First-principles data

At the HSE03 level, Al2O3 (aluminum oxide) [Fdd2, no. 43] shows a theoretical E_g (direct) of 5.884 eV. Experiment gives Al2O3 (R-3c) a band gap of 8.8 eV.
According to DFT-PBEsol, BaTiO3 (barium titanium oxide) [Pm-3m, no. 221] (at the lattice parameters of PbTiO3) has a m_e* of 0.55 mₑ. In experiments on unstrained BaTiO3 (phase not stated), the electron mass is 10 m_e (smallest effective mass, slightly oxygen-deficient).
At the DFT-PBE level, TiCoNiSi3 [R3m] shows a volume per atom of 13.9 Å³ per atom.
According to DFT (LDA), MnBi2Se2Te2 [R3m, no. 160] has a net magnetic moment μ of 0.71 μ_B/atom.
According to DFT-PBE, TaAl3 [Imm2] has a volume per atom of 16.4 Å³ per atom. Measurements on TaAl3 (I4/mmm) find a volume of 15.75 Å³/atom (293 K, diffraction).
According to GW (G₀W₀@PBE), cubic perovskite SrTiO3 (+1% biaxial strain in (001), no Poisson relaxation) has a theoretical E_gap of 3.10 eV. In experiments on unstrained SrTiO3 (Pm-3m), the band gap is 3.2 eV (298 K).
At the HSE06@PBE level, Ta2O5 [Pmmn] (+3% uniaxial strain along [001]) shows a theoretical E_gap of 4.40 eV. Experimentally, unstrained Ta2O5 (phase not stated) has a band gap of 4.0 eV.
According to DFT-PBEsol, the Ga-Al compound GaAl [R-3m, no. 166] has a volume per atom of 17.0 Å³ per atom.
At the HSEsol level, mawbyite (H2PbFe2As2O10) (ferromagnetic) shows a maximum local spin moment of 4.059 Bohr magnetons.
According to PW91, a two-dimensional crystal of Sn3Se4S2 has a theoretical E_gap of 1.02 eV.
According to DFT-PBEsol, KCdSb (potassium cadmium antimonide) [P4/nmm, no. 129] (-3% biaxial strain in (001), no Poisson relaxation) (remark: without LO-TO splitting) has an ω_max(Γ) of 155 cm^-1.
According to PBE+SOC, NaZnAs [P4/nmm] (remark: doubtful: it includes the strain energy of another functional's geometry) has a ΔH_f of -0.43 eV/atom.
According to SevenNet-0 (machine-learned potential), In2Pd3Ge (indium palladium germanide) [R-3m, no. 166] has a ΔH_f of -0.46 eV/atom.
At the DFT-PBE level, NiWF6 (nickel tungsten fluoride) [R-3, no. 148] (remark: doubtful) shows a volume per atom of 13.9 Å³ per atom.
According to PET-OMat-S (machine-learned potential), 4H-BaMnO3 ((11-20)-plane biaxial strain: +1.5%) (remark: not the ground state) has a strain energy of 4.440 meV atom⁻¹ and a mean in-plane stress σ_∥ (positive = tensile) of 3.450 GPa.
At the WC level, HgTe (mercury telluride) [P63/mmc, no. 194] shows a theoretical E_gap of 0.00 eV. In experiments on HgTe (F-43m), the band gap is 0 eV (a semimetal, at an unstated temperature).
At the DFT-PBEsol level, PbRu2SnO6 (lead ruthenium tin oxide) [P4/mmm, no. 123] shows a ΔH_f of -0.94 eV/atom.
At the rev-vdW-DF2 level, Ge4S2SeTe [Pm, no. 6] (remark: doubtful) shows a m_e* of 0.28 mₑ.
At the WC level, Zn2HgSeTe2 [P3m1, no. 156] shows a compression modulus of 51 GPa.
According to PBEsol+D3(BJ), Cd3S2Se [P3m1, no. 156] has a theoretical E_g (direct) of 0.659 eV.
According to DFT-PBE, InGaAlP3 (indium gallium aluminum phosphide) [Imm2, no. 44] ((001)-plane biaxial strain: +1%) has a volume per atom of 23.0 Å³ per atom.
According to LDA (VWN), LiPd3 [Pm-3m] has a DOS within ~0.2 eV of E_F of 0.899 states/eV per atom and a mean carrier speed at the Fermi energy of 3.277 10⁵ m/s.
According to DFT-r2SCAN, HfZrTi2N4 (hafnium zirconium titanium nitride) [Pmmm, no. 47] ((010)-plane biaxial strain: -0.8%) has a DOS within ~0.2 eV of E_F of 0.402 states/eV per atom, a strain energy of 2.764 meV atom⁻¹ and a mean in-plane stress σ_∥ (positive = tensile) of -5.322 GPa.
According to DFT-PBE, CrTaN2 (chromium tantalum nitride) [P4/mmm, no. 123] (AFM, alternating (100) planes) has a volume per atom of 10.0 Å³ per atom.